Calculated properties

C15 ZrFe₂ (Fd3̄m) by r2SCAN0 => spin moment of Zr 1.04 μB, spin moment of Fe 3.19 μB [measured: ordered moment = 0.32 μB (for Zr, opposite to the moments of iron, at 4.2 K, by polarised neutron diffraction, on a single crystal), ordered moment = 1.56 μB (MgCu2 type, for Fe)]
Zr₂Co (I4/mcm) by PBEsol => spin moment of Zr 0.00 μB, spin moment of Co 0.00 μB
ZrAu₂ (I4/mmm) by r2SCAN => spin moment of Zr 0.18 μB
Zr₃Al (Pm3̄m) by LAK => spin moment of Zr 0.38 μB